* C8O4Te2 (Pnnm), +3% biaxial strain in the (001) plane: HSE06+D3 volume per atom 17.8 Å³/atom
* Pb2SnZn2Se5 (I4mm): N12 volume per atom 25.3 Å³/atom
* Nb3Mn5Co3Zn (#156), [0001] axis strained uniaxially by +0.75%: DFT-PBEsol volume per atom 12.3 Å³/atom
* AuNbN2 (#166): DFT (LDA) volume per atom 12.8 Å³/atom
* 2H-ZnS, (11-20) in-plane biaxial strain of -1.5%: CHGNet 0.3.0 (machine-learned potential) volume per atom 20.0 Å³/atom; vs experimental value: unstrained ZnS (P63mc): volume 19.81 Å³/atom (diffraction)
* BaSrSn4 (P2/m): BEEF-vdW volume per atom 36.0 Å³/atom
* Ni4SiGe3 (Pm), -1.5% biaxial strain in the (010) plane: DFT (LDA) volume per atom 12.2 Å³/atom
* MgSc2GeN4 (#121), [100] axis strained uniaxially by -1%: DFT-PBEsol volume per atom 13.1 Å³/atom
* BaSnTi2O6 (#8): DFT-r2SCAN volume per atom 12.9 Å³/atom
* Mg2SiGeP2As2 (#5), C2 ordered phase, 67% dissimilar pairs: DFT-r2SCAN volume per atom 22.6 Å³/atom
* Mg4Zn3O7 (#166), (0001) in-plane biaxial strain of -2%: DFT-r2SCAN volume per atom 9.2 Å³/atom
* Pu2Ni (#189): DFT-PBEsol (remark: not the ground state) volume per atom 20.1 Å³/atom
* Cu2CdO4 (I41/a), +1.5% biaxial strain in the (001) plane: DFT-r2SCAN volume per atom 11.0 Å³/atom
* Mn7Co (#166): SevenNet-0 (machine-learned potential) volume per atom 11.0 Å³/atom
* NiSn (#12): DFT-HSE06 volume per atom 16.2 Å³/atom; vs experimental value: NiSn (P63/mmc): volume 18.18 Å³/atom (diffraction)
* Cr5Sn (#65): DFT-PBEsol volume per atom 12.6 Å³/atom
* PbGe2H6 (#12): DFT-r2SCAN volume per atom 12.9 Å³/atom
* PbS (R3m): DFT (LDA) volume per atom 30.5 Å³/atom; vs experimental value: PbS (Fm-3m): volume 25.98 Å³/atom (200 K, diffraction)
* CoPdCu4Zn6 (#139): HISS volume per atom 12.9 Å³/atom
* BaVO2H (#123): DFT-PBEsol volume per atom 12.0 Å³/atom
* BaCo4O7 (#176): SevenNet-0 (machine-learned potential) (remark: not the ground state) volume per atom 12.6 Å³/atom
* CoCl3 (#12): r²SCAN+rVV10 volume per atom 19.8 Å³/atom
* HfNi4Zn2Ge (#123): DFT-PBEsol volume per atom 12.6 Å³/atom
* Y2Cr2C3 (C2/m): PET-OMat-S (machine-learned potential) volume per atom 13.4 Å³/atom